Calculated properties

P42/mnm TiO2(110) on P63mc CdS(11-20) | r²SCAN+rVV10 with HSE06 band edges | valence offset (film less substrate) -1.94 eV | conduction offset (film less substrate) -0.760 eV
hexagonal Co (0001) on top of HgF₂ (111) | r²SCAN+rVV10 with HSE06 band edges (remark: this method failed a lab check: a barrier's change between two metals on one substrate) | electron barrier -0.0484 eV | hole barrier 2.53 eV
In0.75Ga0.25As/AlAs0.375Sb0.625 on In0.25Al0.75As(001) | HSE06+SOC | electron barrier from the first layer into the second 0.858 eV | hole barrier from the first layer into the second -0.128 eV | calculated first layer's gap 0.468 eV | calculated second layer's gap 1.20 eV
Fm-3m CaF2(111) on P6322 BaAl2O4(0001) | r²SCAN+rVV10 with HSE06 band edges | valence offset (film less substrate) -2.42 eV | conduction offset (film less substrate) 1.44 eV
CaZrO₃ (100)/CuInS₂ (110) junction | r²SCAN+rVV10 with HSE06 band edges | valence offset (film less substrate) -2.23 eV | conduction offset (film less substrate) 2.21 eV
Li (110)/AlN (112̄0), fit 2 | r²SCAN+rVV10 (remark: this method failed a lab check: work of separation) | work of separation 1.51 J/m²
Fd-3m LuRh2(100) on P63mc AlN(11-20) | r²SCAN+rVV10 | shortest distance across 2.04 Å | interface dipole -0.353 eV
LaY₂BiTa₂O₁₂ in P2/c, no. 13 | DD-RSH-CAM with spin-orbit coupling | calculated excess of the least direct gap over the band gap by DD-RSH-CAM 0.00 eV
cubic HfO₂ (111)/Zn₂SnO₄ (101) [spinel (111)] junction | r²SCAN+rVV10 with HSE06 band edges | valence offset (film less substrate) -2.44 eV | conduction offset (film less substrate) 0.174 eV
Lu₂Si₂O₇ (110)/Si (111) | r²SCAN+rVV10 | shortest distance across 1.79 Å
P63/mmc Tm(0001) on P42/mnm MgF2(100) | r²SCAN+rVV10 (remark: this method failed a lab check: work of separation) | work of separation 1.05 J/m²
Rh (111)/β-gallia-type Al₂O₃ (100) | r²SCAN+rVV10 | spacing 2.43 Å
W6RuC7 in P-6 | r²SCAN | work of adhesion to Ni(001) by r2SCAN 4.02 J/m²
KMgF₃ (110)/CaP (101̄0) | r²SCAN+rVV10 | work of separation 1.82 J/m² | shortest distance across 2.29 Å | interface dipole 0.464 eV
Be₃Ga₈GeSi₂B₂As₁₆ in P1, no. 1 | G0W0 with spin-orbit coupling | calculated band gap 1.47 eV
ZrNbAl6 in Cmmm | r²SCAN | net magnetic moment 0.00 μB per atom
Os (0001)/rock salt-type TaN (001) | r²SCAN+rVV10 | contact angle 79.2 degrees | spacing 2.26 Å
LaCuO3 in Pbcm | r²SCAN+U | volume 13.9 Å³ per atom [experiment: LaCuO3 (P4/mmm): volume 11.59 Å³/atom (diffraction)]
Fe (110)/Sc₂Si₂O₇ (010) | r²SCAN+rVV10 | shortest distance across 2.03 Å | interface dipole 1.95 eV
Au3Hf on amorphous HfO2 | r²SCAN (remark: a learned potential made the glass; this method failed a lab check: effective work function on HfO₂) | effective work function 3.86 eV
ZrS₂/MoTe₂ heterobilayer | HSE06 with r²SCAN's spin-orbit shift (remark: unreliable, as it has next to no gap) | calculated lower sheet's gap 1.37 eV | calculated upper sheet's gap 1.98 eV
Rb₂SnCl₆ (110)/Lu₂Ti₂O₇ (110) | r²SCAN+rVV10 | work of separation 0.552 J/m² | shortest distance across 2.82 Å | interface dipole 0.333 eV
NdGa₂ (101̄2)/cubic SrZrO₃ (100) | r²SCAN+rVV10 | shortest distance across 2.50 Å | interface dipole 0.684 eV
Cm ScAl3N4(010) [wurtzite (11-20)] on P2/c GdTaO4(001) | r²SCAN+rVV10 | work of separation 2.78 J/m² | shortest distance across 1.79 Å | interface dipole -1.64 eV